When cubic gallium(III) arsenide (-3% uniaxial strain along [111]) is calculated with GFN1-xTB (tight binding), the average volume per atom is 23.7 Å^3/atom. When unstrained GaAs (F-43m) is measured, the volume is 22.59 Å³/atom (diffraction).

When WNbS4 (P-6m2, No. 187) is calculated with PBE+D3(BJ), the average volume per atom is 18.0 Å^3/atom.

When Cd7Pt3 (Im-3m, No. 229) (on the lattice of Pt3In7) is calculated with DFT-r2SCAN, the density of states within about 0.4 eV of the Fermi energy is 0.370 states/eV per atom.

We ran r2SCAN+rVV10 on ReWSe4 (Pm, No. 6) and found that its density of states within about 0.4 eV of the Fermi energy is 0.288 states/eV per atom.

We ran PET-OMAD-S (machine-learned potential) on WAs2 (I4/mmm) and found that its elastic modulus C11 is 120.5 GPa, its elastic modulus C12 is 50.91 GPa, its elastic modulus C13 is 13.34 GPa, its elastic modulus C33 is 41.16 GPa and its elastic modulus C44 is -2.18 GPa.

We ran DFT-PBE on EuCd2Sb2 (P-3m1) (at 6 GPa) and found that its average volume per atom is 26.9 Å^3/atom.

When a two-dimensional (2D) nanosheet of CdMgBr4 is calculated with PET-OMAD-S (machine-learned potential) (remark: without LO-TO splitting), the highest-frequency Γ mode without LO–TO splitting is 274 1/cm.

When Ta2CN (Pmmm, No. 47) (Pmmm order) is calculated with DFT-PBE, the average volume per atom is 11.1 Å^3/atom.

We ran DFT-PBE on NbTiSi2 (Pmm2, No. 25) and found that its density of states within about 0.2 eV of the Fermi energy is 0.583 states/eV per atom and its average band velocity magnitude at E_F is 4.527 10⁵ m/s.

We ran DFT-PBEsol on NiCoFe (Amm2, No. 38) (-1.5% biaxial strain in the (001) plane) and found that its density of states within about 0.2 eV of the Fermi energy is 0.977 states/eV per atom, its electron spin polarization in an energy window around E_F is -44.43 %, its highest spin magnetic moment among all atomic sites is 2.326 μB and its mean in-plane stress (negative in compression) is -4.693 GPa.

We ran r2SCAN+D3(BJ)-ATM on VTiO4 (I-4m2, No. 119) (started as I-4m2) and found that its net magnetization is 0.17 μB/atom.

When CrB-type calcium monosilicide is calculated with PET-MAD-S 1.6 (machine-learned potential), the E_form is -0.61 eV atom⁻¹. Experiment gives it a formation enthalpy of -99.2 kJ/mol, or -0.514 eV per atom (give or take 0.023, at 298 K, from vapour pressures by Knudsen effusion).

We ran SevenNet-l3i5 (machine-learned potential) on HfSSe (P3m1, No. 156) (remark: doubtful: it includes the strain energy of another functional's geometry) and found that its E_form is -1.44 eV atom⁻¹.

When a two-dimensional (2D) nanosheet of tin ditelluride is calculated with DFT-r2SCAN (remark: without LO-TO splitting), the highest-frequency Γ mode without LO–TO splitting is 204 1/cm.

We ran bond-order (force field) on Cd6Se5Te (R3) (+2% uniaxial strain along [0001]) and found that its average volume per atom is 28.7 Å^3/atom.

When Zr2SrBaO6 (I-42m, No. 121) is calculated with DFT (LDA), the calculated band gap is 3.43 eV.

When SnMgGe2Sb4 (Cm, No. 8) (+3% uniaxial strain along [010], other dimensions held) is calculated with DFT-PBE (remark: doubtful), the strain energy per atom is 6.145 meV per atom.

When CuPt-ordered In2SbAs (R3m) is calculated with DFT-PBE (remark: without LO-TO splitting), the highest-frequency Γ mode without LO–TO splitting is 193 1/cm.

We ran DFT-PBE on Ru2CaSrO6 (I-42m, No. 121) (-0.5% biaxial strain in the (001) plane) and found that its strain along the (001) plane normal is 0.387 %.

When Mo2SSeTe2 (P3m1, No. 156) (+1% biaxial strain in the (0001) plane) is calculated with r2SCAN+rVV10, the average volume per atom is 22.6 Å^3/atom.

When ZnMgO2 (R-3m, No. 166) (-1.6% biaxial strain in the (0001) plane) is calculated with DFT-PBE, the strain energy per atom is 5.814 meV per atom and the mean in-plane stress (negative in compression) is -5.777 GPa.

When Ga4Cu4NiIr (P4mm, No. 99) (-2.25% uniaxial strain along [001]) is calculated with DFT-PBE, the density of states within about 0.2 eV of the Fermi energy is 0.448 states/eV per atom.

We ran DFT-PBEsol on Co8Si3Ge (Pm, No. 6) (no spin) and found that its density of states within about 0.4 eV of the Fermi energy is 1.089 states/eV per atom.

We ran HSE06@PBE on α-aluminum orthophosphate and found that its calculated direct band gap is 7.462 eV.

We ran DFT-PBE on TiSi3O8 (C2, No. 5) and found that its average volume per atom is 16.6 Å^3/atom.

When NiFe4 (C2/m, No. 12) (-1.5% biaxial strain in the (100) plane) is calculated with DFT-PBE, the net magnetization is 2.04 μB/atom. As measured, unstrained Fe0.8Ni0.2 (alloy) has a saturation moment per atom of 2.22 μB.

When MoSSe (P-6m2, No. 187) (-0.8% uniaxial strain along [1-100]) is calculated with PBE+D3(BJ), the average volume per atom is 18.4 Å^3/atom.

When Al3GaCdZnO8 (R3m, No. 160) (+0.75% biaxial strain in the (0001) plane) is calculated with MACE-MPA-0 (machine-learned potential), the frequency of the lowest Γ-point optical mode (negative values denote imaginary frequencies) is 143.2 1/cm.

We ran DFT-PBEsol on GeTiO3 (Amm2, No. 38) (remark: doubtful: it includes the strain energy of another functional's geometry) and found that its E_form is -2.23 eV atom⁻¹.

When Co2BaCN (Fmmm, No. 69) (-3% biaxial strain in the (001) plane) is calculated with DFT-PBE, the calculated band gap is 0.00 eV.

We ran RPBE on Sc2LuAlO6 (R3) and found that its E_form is -3.32 eV atom⁻¹.

We ran PBE0@PBE on In2AlGaO6 (Cm) (+1.5% biaxial strain in the (001) plane) and found that its calculated band gap is 4.32 eV.